Computed values

Compound, Space group, Case, lab value, Method, Remark, Result
Hf₂CH, R-3m, "P_C center, 1 out of 7", -, PET-MAD-S 1.6 (machine-learned potential), -, substitution energy E_sub 0.69 eV
Sn2Ge3, C2/m, -, -, DFT (PBE), -, lattice parameter a 14.34 angstrom; b-axis lattice constant 4.329 angstrom; c lattice constant 10.59 angstrom; mass per unit volume 5.277 g cm⁻³; average nearest-neighbor distance 2.584 angstrom; conventional-cell β 119.4 degrees
chalcostibite copper antimony disulfide, -, "(100)-oriented surface, 12.0 Å thin film", -, DFT (PBEsol), -, E_surf 0.47 J m⁻²
SiV₂MoO₁₀, P-4, "two-dimensional (2D) nanosheet, 1-layer", -, PBE+D3(BJ), -, calculated minimum direct band gap 1.942 eV
Cd₃Zn₃S₅Te, P3m1, "Cu_Zn center (site 1 of 3), 1 out of 9", -, optB86b-vdW, -, calculated largest spacing between adjacent energy levels near the Fermi level 0.524 eV; calculated E_LUMO − E_HOMO 0.000 eV
Ti₈Mn₄Be₃Os, Pm-3m, "Ti_Mn⁰ center (site 2 of 2), 32 atoms/cell", -, DFT (PBE), doubtful, density of states within about 0.4 eV of the Fermi energy 0.793 states/eV per atom; net magnetic moment of the simulation cell (spin only) 3.61 μB; maximum spin magnetic moment on a single atom 1.077 μB
indium(III) antimonide, -, "Cd_In center, 1 out of 16", -, r2SCAN meta-GGA, -, lattice parameter a 6.546 angstrom; mean dopant-site bond length (CN = 4) 2.807 angstrom; change in cell volume per atom -0.643 %
zinc(II) selenide, -, "(10-10) thin film, around 10 angstroms thick, outermost selenium swapped out for oxygen", -, DFT (PBE), -, calculated E_gap 0.92 eV
HfZr₂CN₂, I4mm, "(110)-oriented surface, 6.9 Å thin film", -, DFT (PBE), -, WF 2.70 eV
InScO3, R3c, -, -, PBEsol0, -, calculated E_gap 5.08 eV
ordered NiGe₀.₅Si₀.₅, P2₁, -, -, DFT (PBEsol), -, atomic volume 11.9 A^3/atom
GaAlPSb, R3m, "(11-20)-oriented surface, 6.2 Å thin film", -, DFT (PBE), -, E_surf 0.54 J m⁻²
ordered Mg₀.₂₅Cd₀.₇₅O, Pm-3m, -, -, DFT (PBEsol), -, atomic volume 12.4 A^3/atom
W2S3Se, C2/m, "sheet, 2 layers", -, PBEsol+D3(BJ), -, E_vac − E_VBM 5.43 eV
FeCo₂PtNi₄, P-4m2, "V_Pt⁰ center, 32-site supercell, all Δμ = 0 relative to the elemental phases", -, PET-OMat-S (machine-learned potential), -, ΔE_f 2.04 eV
AuPdSn₂, P-3m1, -, -, DFT (PBE), -, density of states within about 0.4 eV of the Fermi energy 0.370 states/eV per atom
Sr₂MgB₂S₆, C2/m, "(100)-oriented surface, 14.5 Å thin film", -, DFT (PBEsol), -, electron affinity (EA) 2.99 eV
Cu2Sb-type manganese aluminum germanide, -, -, volume 15.15 Å³/atom (diffraction), PET-OMat-S (machine-learned potential), -, atomic volume 14.9 A^3/atom
Y₃InN₄, I4/mmm, "Pb_In center, 1 out of 4", -, DFT (PBE), doubtful: it includes the strain energy of another functional's geometry, substitution energy E_sub 1.26 eV
ordered AlSe₀.₇₅S₀.₂₅, P3m1, "Ge_Al center (site 4 of 4), 1 out of 16", -, DFT-LDA, doubtful, net magnetic moment of the simulation cell (spin only) 0.000 μB; maximum spin magnetic moment on a single atom 0.000 μB
Ca₃La₃Pb₂, R-3m, -, -, DFT (PBEsol), -, density of states within about 0.4 eV of the Fermi energy 0.863 states/eV per atom; Voigt–Reuss–Hill shear modulus 24.41 GPa; E_Hill 59.75 GPa; C11 76.27 GPa; C12 24.27 GPa; C13 13.29 GPa
ordered Zr₀.₂₅Ti₀.₇₅O₂, P2/m, "V_O⁰ center (site 2 of 4), 48-site supercell, all Δμ = 0 relative to the elemental phases", -, r2SCAN+rVV10, -, ΔE_f 5.34 eV
rhombohedral bismuth(III) selenide, R-3m, "two-dimensional (2D) nanosheet, 1-layer", -, PBE+D3(BJ), -, average nearest-neighbor distance 2.901 angstrom; separation of the outermost nuclei along the surface normal 7.042 angstrom; lattice parameter a 4.124 angstrom
ordered Mg₀.₅Zn₀.₅O, P3m1, "(11-20)-oriented surface, 6.6 Å thin film", "Mg0.5Zn0.5O (alloy, P63mc): band gap 4.5 eV (film)", HSE06 hybrid DFT, -, calculated minimum direct band gap 3.818 eV